Simulation summary

rock-salt titanium monocarbide
functional: PBE
K0: 254 GPa
experiment: bulk modulus = 242 GPa (NaCl structure, from elastic constants)

ScInBi2O6 in R3
functional: MACE-MPA-0 (machine-learned potential)
K0: 84 GPa

orthorhombic Ni₃Pd₃Sn₂ in Pmm2
functional: MACE-MPA-0 (machine-learned potential)
K0: 147 GPa

orthorhombic ordered Mg₀.₅Zn₀.₅S₀.₂₅Te₀.₇₅ in Pmm2
functional: PET-OMat-S (machine-learned potential)
K0: 41 GPa

tetragonal I₃KSr in P4/mbm
functional: PBE
K0: 14 GPa

cubic AuScSn in F-43m, cell parameters taken from LuAuSn
functional: PBE
K0: 63 GPa

CuAl2B6 in C2/m
functional: MACE-MPA-0 (machine-learned potential)
K0: 189 GPa

trigonal AlAs₃Ga₂ in P3m1
functional: MACE-MPA-0 (machine-learned potential)
K0: 71 GPa

Ti4CN3 in P-3m1
functional: MACE-MPA-0 (machine-learned potential)
K0: 272 GPa

palladium
functional: PBE
K0: 171 GPa
experiment: bulk modulus = 181 GPa (fcc)

tetragonal BaCu₂Se₂ in I4/mmm
functional: r2SCAN
K0: 62 GPa

tetragonal Co₂Cu in I4/mmm
functional: EAM (force field)
K0: 154 GPa

tetragonal FeO₆Sr₂V in P4/mmm
functional: PET-OMat-S (machine-learned potential)
K0: 140 GPa

orthorhombic C₄HfNbTa₂ in Pmm2
functional: PET-OMAD-S (machine-learned potential)
K0: 280 GPa

monoclinic Li₂S₄ScTa in P2/m
functional: PET-OMAD-S (machine-learned potential)
K0: 66 GPa

monoclinic ordered Hf₀.₅Ti₀.₅NbSi₂ in Pm
functional: PET-OMat-S (machine-learned potential)
K0: 167 GPa

Ag3In in P-6m2
functional: PBE
K0: 72 GPa

monoclinic CNTa₂Ti₂ in Pm
functional: MACE-MPA-0 (machine-learned potential)
K0: 214 GPa

Ti3AlN4 in P3m1
functional: PET-OMAD-S (machine-learned potential)
K0: 202 GPa

CsCl-type thallous iodide
functional: LDA
K0: 28 GPa
experiment: TlI (Cmcm): bulk modulus = 17.1 GPa

hexagonal Se₄TaTi in P-6m2
functional: PBE+D3(BJ)
K0: 50 GPa

cubic calcium boride in Pm-3m
functional: MACE-MPA-0 (machine-learned potential)
K0: 149 GPa
experiment: bulk modulus = 170 GPa (powder, synchrotron XRD in a diamond anvil cell at room temperature)

trigonal CoPdPt in P3m1
functional: EAM (force field)
K0: 239 GPa

tetragonal As₂GaTl in P4/mmm
functional: PBEsol
K0: 61 GPa